| Formula | Space group | System | Functional | Result | measured |
|---|---|---|---|---|---|
| PtLa4SeS2 | Imma | Imma order with 62% unlike pairs | PBEsol | average DOS within approximately ±0.4 eV of the Fermi level 0.645 states/eV per atom; arithmetic mean of the Voigt and Reuss shear moduli 33.86 GPa; polycrystalline Young's modulus (Hill) 89.08 GPa; highest Gamma-point phonon wavenumber of the calculated cell 239.1 1/cm; total-energy difference E − E(ordered P2/m) 7.964 meV per atom; Poisson's ratio (Voigt–Reuss–Hill average) 0.315 | - |
| C6H2Br2N2O | P212121 | at 2 GPa | r2SCAN+D3(BJ)-ATM | V/N 12.5 A^3/atom | C6H2Br2N2O (P212121) at ambient pressure: volume 13.87 Å³/atom (200 K, diffraction) |